formula & symmetry & method & remark & result & measured \\
\hline
BaCrS$_2$ (barium chromium sulfide) & P4/nmm & GW (G₀W₀@HSE06) & - & theoretical least direct gap 1.47 eV; theoretical band gap with spin-orbit coupling 1.41 eV; quasiparticle weight at valence top 0.76; quasiparticle weight at conduction bottom 0.74 & - \\
Li$_3$Ca$_2$TaO$_6$ (lithium calcium tantalum oxide) & C2/m & HSE06 & - & theoretical least direct gap 6.24 eV; theoretical band gap with spin-orbit coupling 6.02 eV; theoretical least direct gap with spin-orbit coupling 6.21 eV & - \\
Tl2HgMnBr6 & P-1 & HSE06 & - & theoretical least direct gap 2.05 eV; theoretical band gap with spin-orbit coupling 2.04 eV & - \\
CsAcMo$_2$O$_7$ (cesium actinium molybdenum oxide) & P4/mmm & HSE06 & - & theoretical least direct gap 1.98 eV & - \\
Rb2LaYTe4 & P2/m & HSE06 & - & theoretical least direct gap 2.10 eV; theoretical band gap with spin-orbit coupling 1.78 eV; theoretical least direct gap with spin-orbit coupling 1.80 eV & - \\
KScP$_2$Se$_7$ & C2 & HSE06 & - & theoretical least direct gap 2.24 eV; theoretical band gap with spin-orbit coupling 2.21 eV & - \\
Mn$_3$O$_2$F$_4$ & Pmn2$_1$ & HSE06 & - & theoretical least direct gap 1.27 eV & - \\
Cr$_2$Si$_2$O$_7$ & C2/m & r²SCAN+U & - & theoretical least direct gap 3.19 eV & - \\
Ra2CeAg5S6 & C2/m & r²SCAN & - & theoretical least direct gap 0.92 eV; theoretical band gap with spin-orbit coupling 0.89 eV & - \\
YbAgF$_4$ (ytterbium silver fluoride) & I4/mcm & r²SCAN & - & theoretical least direct gap 0.46 eV; theoretical band gap with spin-orbit coupling 0.44 eV & - \\
monoclinic Cu$_2$SiS$_3$ & - & HSE06 & - & theoretical least direct gap 1.83 eV; theoretical band gap with spin-orbit coupling 1.76 eV & band gap 2.56 eV (powder) \\
Rb$_2$CePmSe$_4$ (rubidium cerium promethium selenide) & P2/m & r²SCAN+rVV10 & 4f levels left out & theoretical least direct gap 0.92 eV & - \\
K$_2$NpSe$_3$ (potassium neptunium selenide) & C2/m & HSE06 & - & theoretical least direct gap 2.52 eV & - \\
Fr$_2$Pt$_3$Te$_4$ (francium platinum telluride) & Fmmm & HSE06 & - & theoretical least direct gap 1.95 eV; theoretical band gap with spin-orbit coupling 1.62 eV; theoretical least direct gap with spin-orbit coupling 1.89 eV & - \\
C$_4$H$_8$Br$_2$CdN$_8$ & P2$_1$/c & HSE06 & - & theoretical least direct gap 4.74 eV; theoretical band gap with spin-orbit coupling 4.71 eV & - \\
Ca$_3$CuRhO$_6$ (calcium copper rhodium oxide) & C2/c & HSE06 & - & theoretical least direct gap 1.61 eV & - \\
ReH$_6$Cl$_{12}$ & P$\bar{1}$ & HSE06 & - & theoretical least direct gap 1.09 eV & - \\
Li$_2$CoW$_2$O$_8$ (lithium cobalt tungsten oxide) & P$\bar{1}$ & HSE06 & - & theoretical least direct gap 4.04 eV; theoretical band gap with spin-orbit coupling 3.99 eV & optical gap 2.96 eV (powder), optical gap 2.69 eV (powder, UV-visible spectroscopy) \\
C$_{15}$H$_{14}$Cl$_2$N$_2$O$_2$ & P$\bar{1}$ & HSE06 & - & theoretical least direct gap 4.32 eV; theoretical band gap with spin-orbit coupling 4.20 eV & - \\
RbCN3O6 & P21/c & HSE06 & - & theoretical least direct gap 3.65 eV; theoretical band gap with spin-orbit coupling 3.63 eV & - \\
AgGaCr2O8 & P-3 & HSE06 & - & theoretical least direct gap 3.16 eV; theoretical band gap with spin-orbit coupling 3.04 eV & - \\
PS$_2$ & C2 & HSE06 & - & theoretical least direct gap 3.06 eV; theoretical band gap with spin-orbit coupling 2.75 eV & - \\
Ta-Co-Ir-Sn compound Ta$_2$CoIrSn$_2$ & Pm & HSE06 & - & theoretical least direct gap 1.50 eV; theoretical band gap with spin-orbit coupling 1.35 eV; theoretical least direct gap with spin-orbit coupling 1.46 eV & - \\
Rb$_2$NaGaAs$_2$ (rubidium sodium gallium arsenide) & Ibam & HSE06 & - & theoretical least direct gap 1.62 eV; theoretical band gap with spin-orbit coupling 1.56 eV & - \\